Task: estimate the MACE-MPA-0 (machine-learned potential) result for PtAgCu₂ (P2, #3) (remark: without LO-TO splitting).
Answer: top optical phonon 212 cm-1

Q: What does PBEsol give for BaCaZr₂O₆ (P4/mmm, #123)?
A: The volume is 14.2 Å³/atom.

Q: What does rev-vdW-DF2 give for HfTe2 (P63/mmc)?
A: The lowest optical phonon at the zone centre (negative if imaginary) is 17.33 cm⁻¹.

Q: What does PBEsol give for Ge₃Si (P-4m2, #115)?
A: The volume is 22.0 Å³/atom.

Task: estimate the LAK result for Sn2CGe (P-4m2) (remark: doubtful: it includes the strain energy of another functional's geometry).
Answer: energy of formation 0.67 eV/atom

Task: estimate the PBE+D3 result for Pb₃GeSn₂ (Imm2, #44) (+4.5% [100]/[010] shear strain).
Answer: density of states within about 0.2 eV of the Fermi level 0.216 states/eV per atom, energy relative to the unstrained cell 2.475 meV/atom and shear stress 0.462 GPa

Task: estimate the SevenNet-l3i5 (machine-learned potential) result for ScPb₂TaSe₆ (Fm-3m, #225).
Answer: lowest optical phonon at the zone centre (negative if imaginary) -90.69 cm⁻¹

Task: estimate the PBE+U result for CsLiCrO₃ (Cmcm, #63).
Answer: largest spin moment on one atom 2.040 μB

Task: estimate the PBEsol result for KSrIn₃P₄ (P-43m, #215) (remark: doubtful).
Answer: hole mass (harmonic mean over directions) 4.029 m_e

Q: What does PBEsol give for Sn₃Ge₃N₈ (R-3m, #166) ((0001) plane strained biaxially by +2.25%)?
A: The strain normal to the (0001) plane is -0.902 %.

Task: estimate the MACE-MPA-0 (machine-learned potential) result for Ba₂ZrNbO₆ (P4/mmm, #123).
Answer: volume 14.9 Å³/atom

Task: estimate the optB88-vdW result for SnCl₄ (C2/c, #15).
Answer: theoretical band gap 1.74 eV

Task: estimate the HSE06@PBE result for Na2PtH6 (Fm-3m) (+2% biaxial strain in the (001) plane).
Answer: theoretical band gap 4.39 eV

Q: What does PBE0@PBE give for cotunnite-type CaH2 (Pnma)?
A: The theoretical smallest direct gap is 5.741 eV.

Task: estimate the r2SCAN result for CsBiRe₂O₈ (P-3m1, #164).
Answer: volume 21.9 Å³/atom

Experiment gives unstrained KInSe2 (C2/c) a volume of 31.17 Å³/atom (diffraction).
Q: What does PBE give for KInSe₂ (I-42d, #122) ((001) plane strained biaxially by +1%)?
A: The volume is 34.5 Å³/atom.

Q: What does rev-vdW-DF2 give for AuTlO₂ (P4mm, #99)?
A: The volume is 15.5 Å³/atom.

Experimentally, InP (P63mc) has a band gap of 1.42 eV (nanostructure, 300 K, photoluminescence).
Task: estimate the PBE0 result for WZ InP (+3% uniaxial strain parallel to [0001]).
Answer: theoretical band gap 1.70 eV

Task: estimate the HSE06@PBE result for CdZrO3 (R3c) (+3% uniaxial strain along [1-100], other dimensions held).
Answer: theoretical smallest direct gap 3.946 eV

Q: What does PET-MAD-S 1.6 (machine-learned potential) give for AlY6Li (P-6m2)?
A: The shear modulus (Hill average) is 15.20 GPa, the Young's modulus (Hill average) is 40.31 GPa, the elastic constant C11 is 66.21 GPa, the elastic constant C12 is 32.78 GPa, the elastic constant C13 is 19.77 GPa and the elastic constant C33 is 71.05 GPa.

Task: estimate the PET-OMat-S (machine-learned potential) result for BaZrFe₄P₄ (C2/m, #12).
Answer: volume 15.2 Å³/atom

Q: What does r2SCAN give for a two-dimensional structure of BaBrI?
A: The mean electron mass is 0.85 m_e.

Task: estimate the WC result for MgMn (Pm-3m, #221) (remark: not the ground state).
Answer: density of states within about 0.2 eV of the Fermi level 0.671 states/eV per atom, mean Fermi velocity 2.735 10⁵ m/s, spin polarisation near the Fermi level -24.81 % and largest spin moment on one atom 2.919 μB

Q: What does PBE give for NiCuAl (F-43m, #216)?
A: The volume is 14.4 Å³/atom.

Task: estimate the MACE-MPA-0+D3(BJ) (machine-learned potential) result for Sr₃ZnO₄ (Pm-3m, #221).
Answer: bulk modulus 99 GPa

Q: What does PET-OMat-S (machine-learned potential) give for LiLa₂ZnIn₂ (P-6m2, #187)?
A: The volume is 26.6 Å³/atom.

Task: estimate the PBE result for OsSb2 (Pnnm) (remark: without LO-TO splitting).
Answer: top optical phonon 225 cm-1

Task: estimate the SevenNet-0 (machine-learned potential) result for CdPdO2 (Pmna).
Answer: volume 14.6 Å³/atom

In the lab, ZrO2 (P21/c) shows a volume of 11.70 Å³/atom (diffraction).
Task: estimate the PBEsol result for anatase-type ZrO₂.
Answer: volume 14.2 Å³/atom

Task: estimate the PET-OMat-S (machine-learned potential) result for AgBeP (P4/nmm, #129).
Answer: volume 14.6 Å³/atom

Task: estimate the PBEsol result for GaBP₂ (P3m1, #156) ((0001) plane strained biaxially by -0.5%).
Answer: volume 15.5 Å³/atom

Q: What does LDA+U give for LiNiO2 (P4/mmm) (on the lattice of LiTiO2) (remark: doubtful)?
A: The net moment is 0.26 μB/atom.